Formula  Symmetry  System  Functional  Remark  Result  lab value
WPF  P$\bar{6}$m2, No. 187  -  rev-vdW-DF2  -  density 8.641 g/cm³; mean distance to the nearest neighbour 2.417 Å; lattice constant a 2.829 Å; lattice constant c 12.96 Å; mean distance from the W site to its first shell of neighbours 2.554 Å  -
Pt  -  -  DFT (PBEsol)  -  volume 15.0 Å³/atom  volume 15.08 Å³/atom (diffraction)
Cu$_{2}$CaO$_{2}$  I4$_{1}$/amd, No. 141  +1.6% uniaxial strain along [110], other dimensions held  r2SCAN meta-GGA  -  mean distance to the nearest neighbour 1.936 Å; shortest distance from Ca to its first shell of neighbours 2.286 Å; longest distance from Ca to its first shell of neighbours 2.286 Å  -
PbGe$_{2}$SiO$_{8}$  Cmmm, No. 65  -  DFT (PBEsol)  -  electron effective mass 0.19 m_e  -
Ni$_{6}$SiSe$_{2}$  I4mm, No. 107  -  DFT (PBEsol)  -  density of states within about 0.2 eV of the Fermi level 0.559 states/eV per atom  -
Cu$_{3}$Eu$_{2}$Si$_{5}$  Ibam, No. 72  -  PBE+U  -  formation energy -0.35 eV/atom  -
AlBNSb  P$\bar{6}$m2, No. 187  -  r2SCAN+D3(BJ)+SOC  without LO-TO splitting  highest zone-center phonon 956 cm-1  -
BiTiO$_{3}$  Pm$\bar{3}$m, No. 221  -  DFT (PBE)  without LO-TO splitting  highest zone-center phonon 503 cm-1  -
SnGa$_{2}$  P6$_{3}$/mmc, No. 194  -  revPBE  doubtful  density of states within about 0.2 eV of the Fermi level 0.365 states/eV per atom  -
ordered Cd$_{0.5}$Zn$_{0.5}$Te  P3m1, No. 156  -  DFT (PBEsol)  -  lowest optical phonon at the zone centre (negative if imaginary) 30.71 cm⁻¹  -
ordered In$_{0.5}$Al$_{0.5}$N  P3m1, No. 156  on the lattice of ScAlN2  DFT (PBE)  -  computed band gap 0.84 eV  In0.5Al0.5N (alloy, wurtzite, P63mc): optical gap 2.56 eV (film, sputtered on sapphire, degenerate n-type 10^20-10^21 cm-3, Burstein-Moss shifted)
rutile HfO$_{2}$  -  +1.2% uniaxial strain along [100]  HSEsol  -  computed smallest direct gap 5.498 eV  unstrained HfO2 (phase not stated): smallest direct gap 5.9 eV